MgGeO$_3$ ilmenite, S$_\text{O}$, 1 in 24; r2SCAN; theoretical largest gap near E$_F$ 3.817 eV; theoretical occupied-unoccupied gap 3.817 eV; vs observed: undoped MgGeO3 (Pbca): optical gap = 5.68 eV (polycrystal, 295 K, diffuse reflectance)
SrTaNO$_2$ (Pm); DD-RSH-CAM; theoretical largest gap near E$_F$ 2.337 eV; theoretical occupied-unoccupied gap 2.337 eV; vs observed: SrTaNO2 (perovskite, I4/mcm): band gap = 2.2 eV
NaYTl$_2$Cl$_6$ (R$\bar{3}$), neutral Vac$_\text{Y}$, 40-atom cell; HISS; theoretical largest gap near E$_F$ 2.576 eV; theoretical occupied-unoccupied gap 1.638 eV; cell spin magnetic moment 1 μ_B; maximum site-projected spin moment 0.301 μ_B
RbAuZnS$_2$ (C2/m); evGW0@PBEsol; theoretical largest gap near E$_F$ 2.873 eV; theoretical occupied-unoccupied gap 2.873 eV
ZrGeSSe$_3$ (Cmc2$_1$); rVV10; theoretical largest gap near E$_F$ 0.630 eV; theoretical occupied-unoccupied gap 0.630 eV
vacancy-ordered double perovskite Cs$_2$ZrCl$_6$; HSE06; theoretical largest gap near E$_F$ 4.949 eV; theoretical occupied-unoccupied gap 4.949 eV; vs observed: Cs2ZrCl6 (Fm-3m): optical gap = 4.77 eV (nanostructure, UV-visible absorption onset)
Hf$_3$PtSe$_8$ (P$\bar{3}$m1); M05-2X; theoretical largest gap near E$_F$ 2.981 eV; theoretical occupied-unoccupied gap 2.981 eV
Y$_3$Sc$_4$N$_7$ (R$\bar{3}$m), Ti$_\text{Y}$ (site 1 of 2), 1 in 9; HSE06; theoretical largest gap near E$_F$ 0.792 eV; theoretical occupied-unoccupied gap 0.000 eV
Ca2CrTaO6 (C2/m), neutral Cr vacancy, 40-atom cell; DD-RSH-CAM (remark: not the ground state; doubtful: the result may owe much to the strain of another method's geometry); theoretical largest gap near E$_F$ 2.299 eV; theoretical occupied-unoccupied gap 2.299 eV
In5GaTeSe5 (P3m1), neutral Ga-on-In antisite (site 4 of 5), 36-atom cell; GW (G0W0 from r2SCAN); theoretical largest gap near E$_F$ 1.196 eV; theoretical occupied-unoccupied gap 1.196 eV
TeO$_2$ (Ima2), N$_\text{O}$ (site 2 of 3), 1 in 32; HISS; theoretical largest gap near E$_F$ 2.196 eV; theoretical occupied-unoccupied gap 1.532 eV; cell spin magnetic moment 1 μ_B; maximum site-projected spin moment 0.264 μ_B; vs observed: TeO2 (P41212): optical gap = 3.69 eV (from a Tauc plot for an indirect gap, at room temperature, by diffuse reflectance, on a powder)
geikielite (MgTiO3) (R-3); MN15; theoretical largest gap near E$_F$ 7.226 eV; theoretical occupied-unoccupied gap 7.226 eV; vs observed: band gap = 3.7 eV (geikielite)
NaLiPo (P4/nmm), Cd$_\text{Li}$, 1 in 8; HSE06; theoretical largest gap near E$_F$ 1.070 eV; theoretical occupied-unoccupied gap 0.000 eV
Ga2Al3N2P3 (P1), neutral Ga-on-Al antisite (site 2 of 3), 30-atom cell; HSE06; theoretical largest gap near E$_F$ 0.754 eV; theoretical occupied-unoccupied gap 0.754 eV
PbO (P212121); PBEsol; theoretical largest gap near E$_F$ 1.652 eV; theoretical occupied-unoccupied gap 1.652 eV; vs observed: PbO (litharge (α, tetragonal), P4/nmm): band gap = 1.9 eV
AgAlSiSe$_4$ (I$\bar{4}$), Hg$_\text{Ag}$, 1 in 5; MGGAC; theoretical largest gap near E$_F$ 1.942 eV; theoretical occupied-unoccupied gap 0.000 eV
MgO$_2$ (Pa$\bar{3}$), Br$_\text{Mg}$, 1 in 8; r2SCAN; theoretical largest gap near E$_F$ 1.947 eV; theoretical occupied-unoccupied gap 0.880 eV; vs observed: MgO2 (Pa-3): optical gap = 4.41 eV (nanostructure, UV-Vis absorption)
In2GaAl2N5 (I-4m2), neutral Al-on-In antisite, 50-atom cell; HSE06; theoretical largest gap near E$_F$ 2.239 eV; theoretical occupied-unoccupied gap 2.239 eV
VPt3S2Se6, P substituting for S (next to 3 Pt) in a sheet, 1 in 6; HISS; theoretical largest gap near E$_F$ 0.820 eV; theoretical occupied-unoccupied gap 0.820 eV; cell spin magnetic moment 2 μ_B; maximum site-projected spin moment 1.329 μ_B
Ga$_5$AlP$_4$Sb$_2$ (Pmm2); SG4; theoretical largest gap near E$_F$ 0.252 eV; theoretical occupied-unoccupied gap 0.252 eV
KAcCl$_4$ (P4/mmm), Na$_\text{K}$, 25% Na; HSE06; theoretical largest gap near E$_F$ 5.820 eV; theoretical occupied-unoccupied gap 5.820 eV
K$_3$Cu$_3$As$_2$ (R$\bar{3}$m), neutral Vac$_\text{Cu}$, 32-atom cell; HSE06; theoretical largest gap near E$_F$ 1.306 eV; theoretical occupied-unoccupied gap 0.000 eV
alpha-Mg$_3$N$_2$; HSE06; theoretical largest gap near E$_F$ 2.777 eV; theoretical occupied-unoccupied gap 2.777 eV; vs observed: band gap = 2.8 eV
K2MnSe2 (Ibam), Zn substituting for Mn, 1 in 6; LDA (remark: not the ground state); theoretical largest gap near E$_F$ 0.877 eV; theoretical occupied-unoccupied gap 0.877 eV
Li$_2$TiF$_6$ (P$\bar{3}$1m), neutral Vac$_\text{F}$, 27-atom cell; r2SCAN; theoretical largest gap near E$_F$ 5.088 eV; theoretical occupied-unoccupied gap 0.000 eV
PbReF$_6$ (R$\bar{3}$); DD-r2SCANH; theoretical largest gap near E$_F$ 6.145 eV; theoretical occupied-unoccupied gap 6.145 eV; maximum site-projected spin moment 1.861 μ_B
CdIn2S2Se2 (C2), Al substituting for In (site 1 of 2), 1 in 10; HSE06; theoretical largest gap near E$_F$ 2.238 eV; theoretical occupied-unoccupied gap 2.238 eV; vs observed: undoped CdIn2S2Se2 (phase not stated): band gap = 1.95 eV (298 K)
K$_3$Ag$_3$Sb$_2$ (R$\bar{3}$m); BLYP; theoretical largest gap near E$_F$ 1.370 eV; theoretical occupied-unoccupied gap 1.370 eV
Ba$_2$TiSnO$_6$ (Fm$\bar{3}$m), Pb$_\text{Ba}$, 1 in 8; HISS; theoretical largest gap near E$_F$ 5.579 eV; theoretical occupied-unoccupied gap 5.579 eV
MgCuVO$_4$ (Cmcm), Nb$_\text{V}$, 1 in 6; r2SCAN; theoretical largest gap near E$_F$ 1.488 eV; theoretical occupied-unoccupied gap 1.488 eV
CaOBr (C2/m), neutral H$_\text{i}$, 24-atom cell; LDA; theoretical largest gap near E$_F$ 2.924 eV; theoretical occupied-unoccupied gap 0.000 eV
NaMnGe$_2$O$_6$ (C2/c), N$_\text{O}$ (4-fold site), 4.17% N; r2SCAN; theoretical largest gap near E$_F$ 0.631 eV; theoretical occupied-unoccupied gap 0.631 eV